{"compound": "mercury zinc selenide (Hg2ZnSe3)", "space_group": "Cc, monoclinic", "method": "Boltzmann equation in r2SCAN", "remark": "without scattering by electrons", "lattice thermal conductivity anisotropy ratio κ_max/κ_min at 300 K (BTE, r2SCAN)": 1.43, "minimum over directions of the r2SCAN lattice thermal conductivity (LTC) at 300 K [W/m·K]": 0.427, "average lattice thermal conductivity at 300 K from the Boltzmann transport equation with r2SCAN [W/m·K]": 0.52}
{"compound": "Fe-Pd compound Fe3Pd8", "space_group": "I4/mmm, tetragonal", "system": "(001)-oriented surface", "method": "r2SCAN", "WF [eV]": 4.6}
{"compound": "Sr12Fe8O27", "space_group": "P-1", "method": "r2SCAN+U", "remark": "the magnetic order is undecided", "total magnetic moment per atom [μB/atom]": 0.7}
{"compound": "La-Ga-Al compound LaGa2Al2", "space_group": "I4/mmm, tetragonal", "system": "(110)-oriented surface", "method": "r2SCAN", "surface energy per unit area [J/m^2]": 0.9}
{"compound": "Ca-Cu-Al compound CaCuAl4", "space_group": "Cmcm, orthorhombic", "system": "(041)-oriented surface", "method": "r2SCAN+rVV10", "WF [eV]": 3.9}
{"compound": "CaMgFe2Ti4O12", "space_group": "Immm, orthorhombic", "method": "r2SCAN+U", "remark": "the magnetic order is undecided", "total magnetic moment per atom [μB/atom]": 0.4}
{"compound": "Zr2Ni3", "space_group": "Cmcm", "method": "r2SCAN", "formation energy per atom [eV per atom]": -0.4}
{"compound": "Pr3Si2S8I", "space_group": "C2/c, monoclinic", "method": "HSE06", "remark": "4f levels left out", "calculated energy band gap [eV]": 3.5}
{"compound": "platinum germanide (Pt2Ge3)", "space_group": "P-4c2, tetragonal", "method": "r2SCAN", "volume per atom [Å^3/atom]": 17}
{"compound": "vanadium technetium boride (V3TcB4)", "space_group": "Pmm2, orthorhombic", "method": "r2SCAN", "London penetration depth λL in the clean limit [nm]": 52, "ξ_clean (r²SCAN, incl. spin-orbit coupling correction, if any) [nm]": 667, "electron–phonon coupling constant times mean square phonon energy (r2SCAN, including any spin–orbit correction) [meV²]": 849, "α²F-weighted log-average phonon energy from r2SCAN, including any correction for SOC [meV]": 37.7}
{"compound": "TiOF", "space_group": "Pmn2_1, orthorhombic", "method": "rev-vdW-DF2", "remark": "the magnetic order is undecided", "largest atomic magnetic moment [Bohr magnetons]": 0.66, "magnetisation μ0M [T]": 0.34, "magnitude of the spin polarization at the Fermi level [%]": 100, "magnetic energy difference ΔE = E_other − EFM (lowest-energy other order) [meV per magnetic atom]": 2}
{"compound": "sodium gallium tungsten oxide (NaGaW2O8)", "space_group": "C2/c, monoclinic", "method": "HSE06", "total magnetic moment per atom [μB/atom]": 0.0}
{"compound": "zirconium cadmium nitride (Zr2CdN)", "space_group": "P6_3/mmc, hexagonal", "method": "phonons alone in r2SCAN, at 300 K", "electron λ_mfp (300 K, r2SCAN, any SOC correction applied) [nm]": 7.5, "electron-phonon resistivity ρe-ph at T = 300 K [μΩ·cm]": 24.50}
{"compound": "CsP3O8", "space_group": "P-3", "method": "r2SCAN", "formation energy per atom [eV per atom]": -2.3}
{"compound": "β-PtO2", "space_group": "Pnnm", "method": "HSE06", "calculated energy band gap [eV]": 2.0, "experiment": "PtO2 (P-3m1): band gap = 1.3 eV (film, optical)"}
{"compound": "scandium indium nitride (Sc2InN)", "space_group": "P6_3/mmc, hexagonal", "method": "rev-vdW-DF2", "total magnetic moment per atom [μB/atom]": 0.0}
{"compound": "Th-Cu-Sn compound Th2Cu2Sn", "space_group": "P4/mbm, tetragonal", "system": "(211)-oriented surface", "method": "r2SCAN", "WF [eV]": 3.5}
{"compound": "cadmium beryllium telluride (Cd3BeTe4)", "space_group": "P-43m, cubic", "method": "r2SCAN+rVV10", "shear modulus [GPa]": 18, "elastic modulus [GPa]": 47}
{"compound": "Mg2GeO4", "space_group": "Fd-3m, cubic", "method": "DD-r2SCANH with spin-orbit coupling", "calculated energy band gap [eV]": 7.0, "experiment": "Mg2GeO4 (spinel, Fd-3m): optical gap = 5.1 eV (film, spectroscopic ellipsometry)"}
{"compound": "Gd-Pt-In compound GdPt2In7", "space_group": "I4/mmm, tetragonal", "method": "r2SCAN", "shear modulus [GPa]": 40, "elastic modulus [GPa]": 103}
{"compound": "Zn8Te7S", "space_group": "F-43m", "method": "HSE06", "formation energy per atom [eV per atom]": -0.6}
{"compound": "lutetium molybdenum oxide (LuMoO4)", "space_group": "P-1, triclinic", "system": "(10-1)-oriented surface", "method": "r2SCAN", "remark": "perhaps lowered by a distortion", "surface energy per unit area [J/m^2]": 1.2}
{"compound": "Bi2OSe2", "space_group": "P4/nmm", "method": "PBEsol, with HSE06's band energies", "electron weighted mobility μw (mobility × DOS mass^(3/2)) [cm2/V·s]": 260, "μe ∥ c in a uniaxial crystal [cm2/V·s]": 8}
{"compound": "inverse Heusler Co2FeAl", "space_group": "F-43m", "method": "r2SCAN", "compression modulus [GPa]": 171}
{"compound": "scandium indium oxide (Sc4In2O9)", "space_group": "P-3c1, trigonal", "method": "r2SCAN+rVV10", "calculated energy band gap [eV]": 4.4}
{"compound": "langasite-type La3Ga5ZrO14", "method": "r2SCAN", "mass density [g/cc]": 5.82, "formation energy ΔEcp relative to the most competing phases [meV atom⁻¹]": 4, "energy of cohesion [eV per atom]": 5.98}
{"compound": "thorium germanide (Th2Ge)", "space_group": "I4/mcm, tetragonal", "system": "(310)-oriented surface", "method": "r2SCAN", "surface energy per unit area [J/m^2]": 1.5}
{"compound": "Li4GaSbO6", "space_group": "C2, monoclinic", "method": "at 0 K, r2SCAN", "maximum rij^S [pm/V]": 0.29, "maximum clamped n³r/ε (ε along the applied field) [pm/V]": 0.11, "maximum clamped electro-optic figure of merit n³r [pm/V]": 1.7}
{"compound": "Hg-In compound Hg8In", "space_group": "I4/mmm, tetragonal", "system": "(310)-oriented surface", "method": "r2SCAN+rVV10", "remark": "perhaps lowered by a distortion", "surface energy per unit area [J/m^2]": 0.5}
{"compound": "titanium gallium nitride (Ti3GaN)", "space_group": "Cmcm, orthorhombic", "method": "r2SCAN", "calculated energy band gap [eV]": 0.0}
{"compound": "chalcopyrite MgSnP2", "method": "r2SCAN, quasi-harmonic to first order", "αV/3 at 300 K (r2SCAN) [×10⁻⁶ K⁻¹]": 4.6, "average linear thermal expansion coefficient from 300 to 1000 K calculated with r2SCAN [×10⁻⁶ K⁻¹]": 5.5, "mode-averaged Grüneisen parameter at 300 K calculated with the r²SCAN functional": 0.58, "thermal pressure coefficient αK_T at 300 K calculated with r²SCAN [MPa/K]": 0.85, "r2SCAN a-axis CTE at 300 K [×10⁻⁶ K⁻¹]": 5.0, "linear thermal expansion coefficient along the b axis at 300 K (r2SCAN) [×10⁻⁶ K⁻¹]": 5.0}
{"compound": "K3Ag9Sb4S12", "space_group": "I-4", "method": "r2SCAN", "mass density [g/cc]": 4.70, "formation energy ΔEcp relative to the most competing phases [meV atom⁻¹]": 7, "energy of cohesion [eV per atom]": 3.10}